With r2SCAN+D3(BJ), we obtain for In8Te3Se3S2 (Pm) a volume of 31.2 Å³ per atom.
Calculations on Hf2Zr3TaN6 (P3m1) with DFT-PBE yield a volume of 11.7 Å³ per atom.
With rev-vdW-DF2, we obtain for Ge2Sc2Te5 (P-3m1) (P-3m1 order with 29% unlike pairs) a volume of 28.5 Å³ per atom.
Calculations on calcite-type NiCO3 (spins alternating (0001) planes) with DFT-PBE yield a volume of 9.2 Å³ per atom. In experiments on NiCO3 (R-3c), the volume is 8.98 Å³/atom (diffraction).
Calculations on Pb3P2As4I4 (P3m1) with DFT-PBE yield a volume of 40.6 Å³ per atom.
With PET-MAD-S 1.6 (machine-learned potential), we obtain for Nb3Ga2 (P4/mbm) a volume of 16.7 Å³ per atom. Measurements on it find a volume of 16.77 Å³/atom (diffraction).
Calculations on TaNb3S8 (P2/m) (-2% biaxial strain in the (001) plane) with PBE+D3(BJ) yield a volume of 18.3 Å³ per atom.
With DFT-PBE, we obtain for Sc4InN5 (R-3m) a volume of 11.8 Å³ per atom.
Calculations on LaTaO4 (Cmc21) (+0.5% biaxial strain in the (001) plane) with PET-MAD-S 1.6+D3(BJ) (machine-learned potential) yield a volume of 13.5 Å³ per atom. Experimentally, unstrained LaTaO4 (Cmc21) has a volume of 13.61 Å³/atom (diffraction).
Calculations on Fe2Co3Ni (P3m1) (+3% biaxial strain in the (11-20) plane) with DFT-PBE yield a volume of 11.7 Å³ per atom.
With PET-MAD-S 1.6 (machine-learned potential), we obtain for fcc Ca (Fm-3m) a volume of 43.1 Å³ per atom. Measurements on it find a volume of 43.93 Å³/atom (298 K, diffraction).
Calculations on Y2NBr3 (Ibam) (at 3 GPa) with SevenNet-0+D3(BJ) (machine-learned potential) yield a volume of 22.6 Å³ per atom.
With DFT-PBE, we obtain for Ni2CuAl (P3m1) a volume of 11.7 Å³ per atom.
Calculations on Rh (Fm-3m) (at 3 GPa) with MEAM (force field) yield a volume of 13.6 Å³ per atom. Experiment gives Rh (Fm-3m) at ambient pressure a volume of 13.75 Å³/atom (diffraction).
Calculations on Fe6PtNi (P4/mmm) with PET-OMat-S (machine-learned potential) (remark: doubtful: it relaxed to a cell whose proportions differ from the given one's by over 8%) yield a volume of 12.3 Å³ per atom.
Calculations on CoCuAl2 (R3m) (+3% biaxial strain in the (10-10) plane) with MACE-MPA-0 (machine-learned potential) yield a volume of 13.7 Å³ per atom.